Computed values

| Crystal | Space group | Case | Method | Remark | Ionization potential (IP) [eV] | observed |
|---|---|---|---|---|---|---|
| cubic CoAsTe(0 0 1) surface | No. 198 | d_slab = 14.8 Å | PBEsol | - | 4.8 | - |
| triclinic copper(II) tantalate (CuTa₂O₆) | No. 2 | (1 0 0) slab, d_slab = 14.6 Å | HSEsol | not the ground state | 7.3 | - |
| monoclinic NbTeSeI₂ | No. 12 | two-dimensional crystal, 2L | rev-vdW-DF2 | - | 4.9 | - |
| monoclinic Hf₂S₃Se | No. 6 | two-dimensional crystal, 2L | optB88-vdW | doubtful | 6.2 | - |
| Cs2Zn2STe2 | C2/m | (110) surface, 12.4 Å film | HISS+SOC | - | 4.3 | - |
| trigonal Ac₂SiBr₂ | No. 164 | two-dimensional crystal, 2L | HSE06+D3(BJ) | - | 4.9 | - |
| monoclinic ZrTeS₄ | No. 10 | two-dimensional crystal, 1-layer | LDA | - | 6.2 | - |
| ceria (cerium(IV) oxide) | - | (1 1 1) slab, d_slab = 6.2 Å | HSE06 | - | 7.1 | CeO2 (Fm-3m): ionisation energy = 7.55 eV (film, (111) face, photoelectron spectroscopy) |
| Ga2TeSe | P3m1 | sheet, 2 layers | PBEsol+D3(BJ) | doubtful | 4.8 | - |
| GaAl4As4Sb | I-4m2 | (100) surface, 4.1 Å film | PBEsol | - | 5.1 | - |
| monoclinic Ge₂Si(0 0 1) surface | No. 10 | 9.7 Å layer with hydrogen surface passivation | HSE06 | - | 4.9 | - |
| monoclinic Cd₃SSe₂(0 1 0) surface | No. 9 | d_slab = 12.7 Å | r2SCAN | - | 6.0 | - |